Simulation summary

| formula | space group | case | functional | remark | result | lab value |
|---|---|---|---|---|---|---|
| perovskite potassium tantalate | - | biaxial ε∥ = +1.6%, (001) plane | GGA-PBEsol | without LO-TO splitting | highest zone-center phonon 534 cm-1 | unstrained KTaO3 (cubic perovskite, Pm-3m): highest zone-centre phonon = 838 cm⁻¹ (295 K, infrared reflectance) |
| CdSnSiGeO₇ | P1, #1 | - | HSE06@PBE | - | calculated smallest direct gap 4.363 eV | - |
| titanium tetrachloride (TiCl₄) | P2/c, #13 | - | LDA | - | calculated smallest direct gap 2.333 eV | - |
| vanadium (V) | Im-3m, #229 | - | GGA-PBEsol | - | density of states within about 0.2 eV of the Fermi level 1.709 states/eV per atom; mean Fermi velocity 4.091 10⁵ m/s | - |
| TiNbAl₆ | C2/m, #12 | biaxial ε∥ = -2.4%, (100) plane | GGA-PBEsol | - | lattice constant a 9.432 Å; lattice constant b 3.726 Å; lattice constant c 7.460 Å; density 4.175 g/cm³; mean distance to the nearest neighbour 2.631 Å; shortest distance from Al to its first shell of neighbours 2.619 Å | - |
| IrCuAl₂ | P3m1, #156 | - | SevenNet-0 (machine-learned potential) | - | formation energy -0.20 eV/atom | - |
| PdPb₂ | I4/mcm, #140 | biaxial ε∥ = +4.5%, (001) plane | r²SCAN | - | density of states within about 0.2 eV of the Fermi level 0.541 states/eV per atom; energy relative to the unstrained cell 31.35 meV/atom; mean in-plane stress, positive in tension 4.342 GPa | - |
| WMoTe₄ | - | two-dimensional (2D) nanosheet | GGA-PBEsol | - | hole mass (harmonic mean over directions) 0.546 m_e | - |
| CuAu-ordered InGaP2 | P-4m2 | - | GGA-PBEsol | - | formation energy -0.28 eV/atom | - |
| SnPtS₂Se₂ | - | two-dimensional (2D) nanosheet, biaxial in-plane strain ε = +1.2% | GLLB-SC | - | electron effective mass 0.54 m_e | - |
| SnSi₇ | P3m1, #156 | uniaxially strained by +3.6% along [0001] | MACE-MPA-0 (machine-learned potential) | - | energy relative to the unstrained cell 12.82 meV/atom; uniaxial stress, positive in tension 4.998 GPa | - |
| B1 potassium iodide | - | - | GGA-PBE | - | volume 46.3 Å³/atom | volume = 44.09 Å³/atom (diffraction) |
| Co₂ZrSnH₆ | Amm2, #38 | (100)-layered antiferromagnetic order | optB86b-vdW | - | density of states within about 0.2 eV of the Fermi level 0.483 states/eV per atom; spin polarisation near the Fermi level -3.30 % | - |
| Pb₂HfRuO₆ | I4/m, #87 | biaxial ε∥ = +2.4%, (110) plane | r²SCAN | - | density of states within about 0.2 eV of the Fermi level 0.248 states/eV per atom; spin polarisation near the Fermi level -100 %; largest spin moment on one atom 1.437 μB | - |
| TaVN2 | P-6 | at 4.5 GPa | GGA-PBE | - | density of states within about 0.4 eV of the Fermi level 0.238 states/eV per atom | - |
| InGa₃Se₂S₂ | P3m1, #156 | - | GW (G0W0 from PBE) | - | calculated band gap 1.85 eV | - |